DFT results

BiS (C2/m); rVV10; density of states within about 0.2 eV of the Fermi level 0.201 states/eV per atom; mean Fermi velocity 4.558 10⁵ m/s
NiHf (Pm-3m), on the lattice of NiTi; mBEEF; net moment 0.00 μB per atom
W3Pd2 (I4/mmm), +3% biaxial strain in the (110) plane, other dimensions held; PET-OMAD-S (machine-learned potential); energy relative to the unstrained cell 41.89 meV/atom; mean in-plane stress, positive in tension 13.87 GPa
InSbH6 (Fm-3m); DFT-r2SCAN; density of states within about 0.2 eV of the Fermi level 0.115 states/eV per atom
Fe2CoNi (P4/mmm); RPA@PBEsol (remark: doubtful: it includes the strain energy of another functional's geometry); energy of formation -0.01 eV per atom
Au6Mn5 (Immm); DFT-r2SCAN (remark: not the ground state); net moment 1.98 μB per atom
Ga6P2AsSb3 (P3m1); rSCAN (remark: doubtful: the cell isn't fully relaxed); energy of formation -0.29 eV per atom
Ni4CuAgIn6 (P2/m), +2.4% uniaxial strain along [100], other dimensions held; DFT-PBEsol; density of states within about 0.4 eV of the Fermi level 0.464 states/eV per atom; energy relative to the unstrained cell 5.433 meV/atom; uniaxial stress, positive in tension 3.904 GPa
MgWO4 (I4_1/a); DFT-r2SCAN; energy of formation -2.55 eV per atom [lab value: MgWO4 (monoclinic, P2/c): formation enthalpy -1535 kJ/mol (298 K)]
Sr2Mo2CP2 (C2/m); optB88-vdW; density of states within about 0.2 eV of the Fermi level 0.679 states/eV per atom
Co8Li3ZnGe4 (I4/mmm); DFT-HSE06; density of states within about 0.4 eV of the Fermi level 0.227 states/eV per atom
Y2ScInAs4 (I-4m2); PET-MAD-S 1.6 (machine-learned potential) (remark: without LO-TO splitting); top optical phonon 212 cm⁻¹
CeNiMg3Al (Cmcm); MACE-MPA-0 (machine-learned potential); lowest optical phonon at the zone centre (negative if imaginary) 61.00 cm⁻¹
W3Co2Al3 (P-62m); DFT (LDA); volume 13.8 Å³ per atom
LuPt2Al2 (P4/nmm), +2% uniaxial strain along [110]; DFT-r2SCAN; volume 17.9 Å³ per atom
Mg4Nb2O9 (P6_3/m); DFT-r2SCAN; energy of formation -3.00 eV per atom [lab value: Mg4Nb2O9 (P-3c1): formation enthalpy -3.057 eV/atom (powder, DSC heat of reaction of MgO with Nb2O5)]